First-principles data

* InGaAlBAs3N [P1]: DFT-r2SCAN polycrystalline shear modulus in the Voigt-Reuss-Hill approximation 54.40 GPa, Hill-averaged Young's modulus 137.0 GPa, highest Γ-point phonon frequency of the simulation cell 814.2 1/cm, mixing energy relative to InGaAlBAs4 and InGaAlBN4 in the I-4 structure 116.9 meV atom⁻¹, Hill-averaged Poisson ratio 0.259, aggregate compressional wave velocity VP 5.625 km/s
* SnIr3Ti3Li3Si2 [Imm2, orthorhombic], +2.25% biaxial strain in the (100) plane, other dimensions held: PET-OMAD-S (machine-learned potential) strain energy Es 15.37 meV atom⁻¹, mean in-plane normal stress in the tension-positive convention 7.534 GPa
* Sc2Co2Al [Immm]: DFT-HSE06 (remark: without LO-TO splitting) highest optical phonon frequency at Γ 371 1/cm
* Zr3Pt6Fe2Co [C2/m]: BEEF-vdW calculated energy band gap 0.0 eV
* Ge2N2O [Imm2, orthorhombic], -0.8% biaxial strain in the (001) plane: DFT-r2SCAN volume per atom 14 A^3/atom [experiment: unstrained Ge2N2O (Cmc21): volume 13.68 Å³/atom (diffraction)]
* CaZrCl6 [Fm-3m]: GLLB-SC (remark: doubtful) effective mass of electrons 1.46 mₑ
* RuYKH6 [F-43m, cubic]: MACE-MPA-0 (machine-learned potential) (remark: without LO-TO splitting) highest optical phonon frequency at Γ 1748 1/cm
* CaMg2Bi2 [P-3m1], at 1 GPa: GLLB-SC calculated min. direct gap 1.533 eV
* Ga4CO4 [I-4, tetragonal], +1.5% uniaxial strain along [110]: B1WC calculated energy band gap 3.3 eV
* ScRhNi2 [P4/mmm]: DFT-HSE06 (remark: doubtful: it relaxed to a cell whose proportions differ from the given one's by over 8%; without LO-TO splitting) highest optical phonon frequency at Γ 255 1/cm
* HgNa2Cs2P2 [R-3m, rhombohedral]: DD-PBE0 calculated energy band gap 1.9 eV
* Hg6S2TeSe3 [P1, triclinic]: DFT-PBEsol polycrystalline shear modulus in the Voigt-Reuss-Hill approximation 14.09 GPa, Hill-averaged Young's modulus 38.75 GPa, highest Γ-point phonon frequency of the simulation cell 258.6 1/cm, mixing energy relative to Hg3SSe2 and Hg3STe2 in the Cmc21 structure 3.067 meV atom⁻¹, Hill-averaged Poisson ratio 0.375, aggregate compressional wave velocity VP 2.982 km/s
* WFeCoSi [F-43m]: DFT-HSE06 density of electronic states g(E) within roughly 0.2 eV on either side of the Fermi level 0.318 states/eV per atom, electron spin polarization in an energy window around EF 82.81 %, polycrystalline shear modulus in the Voigt-Reuss-Hill approximation 97.61 GPa, Hill-averaged Young's modulus 258.5 GPa, elastic constant C11 327.7 GPa, elastic constant C12 204.1 GPa
* SnCdTeO6 [P312, trigonal], on the lattice of CdGeTeO6: DFT-HSE06 (remark: without LO-TO splitting) highest optical phonon frequency at Γ 761 1/cm
* AgLi4NI2 [Immm, orthorhombic]: DFT-PBEsol static k value 9
* YHTeSe [Pm, monoclinic]: rVV10 calculated min. direct gap 1.179 eV
* zinc-blende GaN: DFT-PBEsol volume per atom 11 A^3/atom [experiment: GaN (P63mc): volume 11.52 Å³/atom (diffraction)]
* CdCu2SiSeSTe2 [P1, triclinic]: DFT-HSE06 mean nearest-neighbour (NN) distance of selenium for a coordination number of 4 2.480 Å
* InSn3Au2 [P-6m2, hexagonal]: SevenNet-l3i5 (machine-learned potential) E_form 0.0 eV per atom
* Cs2NaGaH6 [Fm-3m], on the lattice of Cs2NaInH6: DFT-r2SCAN (remark: without LO-TO splitting) highest optical phonon frequency at Γ 1328 1/cm
* WSSe [P-3m1]: rev-vdW-DF2 calculated min. direct gap 1.669 eV [experiment: WSSe (alloy, P63/mmc): optical gap 1.77 eV (1 layer, micro-photoluminescence peak)]
* Cu2NiPbO4 [P2/m], on the lattice of Cu2NiSnO4: DFT-HSE06 magnetic moment per atom 0.2 Bohr magnetons per atom
* LiInC [F-43m]: PBEsol+D3(BJ) E_form 0.4 eV per atom
* Pb2Lu2O7 [Fd-3m, cubic]: DFT-PBEsol volume per atom 13 A^3/atom
* ZrSrSeO6 [P312, trigonal], on the lattice of SrZrTeO6: DFT-HSE06 calculated energy band gap 3.4 eV
* In2Rh [I4/mcm, tetragonal]: DFT (LDA) calculated energy band gap 0.0 eV
* BiYGd [I4/mmm, tetragonal]: DFT-PBEsol crystal density 8.886 g/cm3, ⟨dNN⟩ 3.136 Å, mean nearest-neighbour (NN) distance of gadolinium for a coordination number of 8 3.209 Å
* Ga5InSb6 [Pmm2, orthorhombic]: PET-OMat-S (machine-learned potential) E_form -0.1 eV per atom
* fergusonite LuNbO4 [C2/c]: DFT-HSE06 calculated energy band gap 5.2 eV
* Be6S5O [P31m, trigonal]: DFT-HSE06 calculated energy band gap 4.5 eV
* BaAu2SiTe4 [I222]: MACE-MPA-0 (machine-learned potential) lowest Γ-point phonon frequency excluding acoustic modes (imaginary reported as negative) 17.85 1/cm
* YBiSbInO6 [R3, rhombohedral], at 2 GPa: DD-r²SCANH calculated energy band gap 4.7 eV